DFT results

- nickel disilicide (space group #225): PBEsol on rescaled r2SCAN geometries E_f -0.45 eV/atom [expt.: formation enthalpy = -92.9 kJ/mol, or -0.321 eV/atom (298 K)]
- Ni2Si (space group Pnma): RPBE on r2SCAN geometries E_f -0.51 eV/atom [expt.: formation enthalpy = -141 kJ/mol (thermochemical value of Oelsen and Samson-Himmelstjerna)]
- Ni3Si (space group Pm-3m): RPBE on r2SCAN geometries E_f -0.43 eV/atom [expt.: formation enthalpy = -35.5 kcal/mol (298 K)]